Simulation summary

According to r2SCAN, PaFeNiH6 (space group P-6m2) has a magnetization of 0.080 T and a spin polarization P at the Fermi energy of -69 %.

At the r2SCAN+rVV10 level, monoclinic PdS4Sn (space group C2/m) shows a principal EFG component Vzz at the Sn site of 3.65 ×10²¹ V/m² and a ηQ(Sn) of 0.95.

At the r2SCAN+rVV10 shifted to the HSE06 gap level, Rb2Ag2NpSe4 (space group C2/m) shows a zero-frequency electronic refractive index of 2.48, an optical dielectric constant of 6.14, a real part of the complex refractive index at 589 nm of 2.81, a birefringence Δn at long wavelengths of 0.284, a birefringence at 589 nm of 0.531 and an absorption threshold for vertical transitions at α = 1 μm⁻¹ of 1.70 eV.

At the r2SCAN+U level, triclinic F6FeSn (space group P-1) shows a first-neighbor distance r(Sn–F) of 1.97 Å and a first-neighbor distance r(Fe–F) of 2.04 Å.

According to r2SCAN, orthorhombic N5NbSr5 (space group Pbcm) has a hole effective mass along [001] of 2.0 m_e and a hole effective mass along the b axis of 31 m_e.

According to r2SCAN, monoclinic cadmium diphosphide (CdP2) (space group P21/c) has a r2SCAN Eg w/o SOC of 0.73 eV. Experiment gives CdP2 (P43212) a band gap of 2.06 eV (single crystal, 300 K).

At the r2SCAN level, tetragonal Al4Pd5Zr (space group P4/mmm) shows a G-modulus of 54.3 GPa, a modulus of elasticity in tension of 147 GPa, a Poisson's ratio ν of 0.35, a density ρ of 8.11 g/cm3, a bulk modulus (K) of 164 GPa and a universal anisotropy index A^U of 1.8.

At the r2SCAN+rVV10 level, triclinic C9H8BrNO2 (space group P-1) shows an elastic modulus c45 of 4.3 GPa, an elastic modulus c46 of -0.7 GPa and an elastic modulus c56 of -1.7 GPa.

According to r2SCAN, tetragonal KO2SU (space group P4mm) has a cell volume per atom of 19.6 Å^3/atom.

According to r2SCAN, chlorate of potash phase II (space group R3m) has a principal EFG component Vzz at the K site of 0.86 ×10²¹ V/m², a ηQ(K) of 0.00, an abs(CQ) for K of 1.25 MHz, a highest nuclear quadrupole resonance frequency of potassium of 0.625 MHz, a principal EFG component Vzz at the Cl site of -29.2 ×10²¹ V/m² and a ηQ(Cl) of 0.00.

According to r2SCAN, tetragonal Ge3Ru2 has an energy above the convex hull of 6 meV atom⁻¹, an energy of cohesion of 5.17 eV/atom and a density ρ of 9.14 g/cm3. Measurements on Ge3Ru2 (orthorhombic, Pbcn) find a density of 9.23 g/cm³.

According to r2SCAN, rhombohedral BPd6SiSr2 (space group R-3m) has a Bader volume averaged over Sr sites of 17.8 Å³, a Bader volume averaged over Pd sites of 20.5 Å³, a Bader volume averaged over Si sites of 15.1 Å³ and a Bader volume averaged over B sites of 7.1 Å³.

At the r2SCAN+rVV10 level, monoclinic C12H4Cl8CrN2 (space group C2/c) shows a Bader volume averaged over Cr sites of 8.8 Å³, a Bader volume averaged over C sites of 9.6 Å³, a Bader volume averaged over N sites of 15.3 Å³, a Bader volume averaged over H sites of 6.1 Å³ and a Bader volume averaged over Cl sites of 30.0 Å³.

At the r2SCAN+rVV10 level, trigonal Br6HfLi2 (space group P-31m) shows a cell volume per atom of 26.4 Å^3/atom.

According to r2SCAN, orthorhombic PtRh4 (space group Immm) has a G-modulus of 147 GPa, a modulus of elasticity in tension of 376 GPa, a Poisson's ratio ν of 0.28, a density ρ of 14.4 g/cm3, a bulk modulus (K) of 282 GPa and a universal anisotropy index A^U of 0.25.

At the r2SCAN+rVV10 level, PbBi6PtI12 (space group R-3) shows a G-modulus of 7.4 GPa, a modulus of elasticity in tension of 18.8 GPa, a Poisson's ratio ν of 0.28, a density ρ of 6.53 g/cm3, a bulk modulus (K) of 14.2 GPa and a universal anisotropy index A^U of 1.8.

At the r2SCAN level, monoclinic ordered Hf0.25Zr0.5Ti0.25N (space group P2/m) shows a reflectance (λ = 450 nm) of 61 %, a reflectance (λ = 550 nm) of 84 %, a reflectance (λ = 633 nm) of 89 % and a reflectance (λ = 650 nm) of 89 %.

At the r2SCAN level, Rb2NaAl3F12 (space group P21/m) shows an effective electron mass at 12° to the [101] direction of 0.55 m_e and a conduction-band effective mass normal to that direction of 0.54 m_e.

According to r2SCAN, hexagonal BSn3Zr5 (space group P63/mcm) has a N(EF) including spin-orbit coupling of 0.54 per eV per atom.

According to r2SCAN, tetragonal potassium hexafluorostannate(IV) (K2SnF6) (space group P42/mnm) has a n(K 3p) per atom summed over filled states of 6.0, a barycentre of the filled part of the K 3p band referenced to the valence band edge Ev of -8.88 eV, a n(Sn 5s) per atom summed over filled states of 0.5, a barycentre of the filled part of the Sn 5s band referenced to the valence band edge Ev of -4.74 eV, a n(Sn 5p) per atom summed over filled states of 0.7 and a barycentre of the filled part of the Sn 5p band referenced to the valence band edge Ev of -2.48 eV.

At the r2SCAN level, hexagonal Si6SrY2 (space group P6/mmm) shows a reflectance (λ = 450 nm) of 61 %, a reflectance (λ = 550 nm) of 67 %, a reflectance (λ = 633 nm) of 71 % and a reflectance (λ = 650 nm) of 72 %.

According to r2SCAN, ErCr4Al8 (space group I4/mmm) (remark: 4f moments left out) has a log-log slope of magnetic moment versus volume of 1.02 and a bulk modulus (K) of 97.8 GPa.

At the r2SCAN level, monoclinic Au2MgZn6 (space group C2/m) shows a NN Zn–Zn separation of 2.56 Å, a first-neighbor distance r(Au–Zn) of 2.62 Å and a first-neighbor distance r(Mg–Zn) of 2.85 Å.

According to r2SCAN+rVV10, orthorhombic B2P2Rb2S9 (space group Pmn21) has a cell volume per atom of 23.7 Å^3/atom.